DFT results

Q: What does HSE06 give for Sc on the Lu site in NaLuRuH6 (space group F-43m, #216) (on 1 of 4 sublattice sites)?
A: The calculated largest eigenvalue gap in the neighborhood of the Fermi level is 3.994 eV and the calculated ε(lowest unoccupied) − ε(highest occupied) is 3.994 eV.

In the lab, undoped Mg2Si (Fm-3m) shows a band gap of 0.79 eV.
Q: What does HSE06 give for S on the Si site in antifluorite Mg2Si (on 1 of 16 sublattice sites) (remark: doubtful: the moment doesn't fit the electron count, so bands are partly filled on this k-mesh)?
A: The calculated largest eigenvalue gap in the neighborhood of the Fermi level is 0.324 eV, the calculated ε(lowest unoccupied) − ε(highest occupied) is 0.000 eV, the total spin moment per cell is 0.500 μ_B and the largest local magnetic moment (spin contribution) is 0.005 μ_B.

Task: estimate the OFR2 result for ZnIn2SiO6 (space group R-3, #148).
Answer: calculated largest eigenvalue gap in the neighborhood of the Fermi level 1.807 eV and calculated ε(lowest unoccupied) − ε(highest occupied) 1.807 eV

Experimentally, undoped ZnCN2 (I-42d) has a band gap of 4.32 eV (indirect gap).
Task: estimate the HSE06 result for As on the N site in ZnCN2 (space group C2, #5) (on 1 of 16 sublattice sites).
Answer: calculated largest eigenvalue gap in the neighborhood of the Fermi level 3.822 eV and calculated ε(lowest unoccupied) − ε(highest occupied) 3.822 eV